DFT results

Calculations on TlMgSbBr₆ (P312, no. 149) with HSE06 yield a unit-cell parameter a of 7.104 Å, a unit-cell edge length c of 7.422 Å, a ρ_calc of 4.249 g/cm³, a mean nearest-neighbor separation of 2.778 Å, a min. Sb–1NN distance of 2.808 Å and a longest Sb bond length in the first coordination shell of 2.808 Å.
Calculations on TiRhPdGa (F-43m) (on the lattice of MnRhPdGa) with HSE06 yield a calculated bandgap energy of 0.00 eV.
With rev-vdW-DF2, we obtain for rock-salt SrO (Fm-3m) an atomic volume of 17.5 Å^3/atom. Experimentally, SrO (Fm-3m) has a volume of 14.99 Å³/atom (diffraction).
With HSE12, we obtain for MnPd₈ (I4/mmm, no. 139) a near-Fermi-level density of states (DOS, window half-width ≈ 0.2 eV) of 0.374 states/eV per atom, a spin polarisation near the Fermi level of -57.26 % and a largest single-site spin moment (m_max) of 4.479 μ_B.
With MACE-MPA-0 (machine-learned potential), we obtain for Ti₂VPt (Ama2, no. 40) an atomic volume of 15.3 Å^3/atom.
Calculations on Cu4O3 (I41/amd) with MS-B86bl (remark: doubtful: the average over energy may be far from the value at the Fermi level itself, and can even change the other way) yield a near-Fermi-level density of states (DOS, window half-width ≈ 0.4 eV) of 0.199 states/eV per atom.
Calculations on Ir₂Ni₂Ge₃Si (Pm, no. 6) (+3% (010) biaxial strain) with r²SCAN yield a unit-cell parameter a of 5.402 Å, a length of lattice vector b of 3.424 Å, a unit-cell edge length c of 6.328 Å, a ρ_calc of 10.61 g/cm³, a mean nearest-neighbor separation of 2.411 Å and a min. Si–1NN distance of 2.389 Å.
Calculations on CoCu2Ni2 (I4mm) with PET-OMat-S (machine-learned potential) yield a lowest optical-branch frequency at the BZ center (negative for an imaginary mode) of 112.5 cm^-1.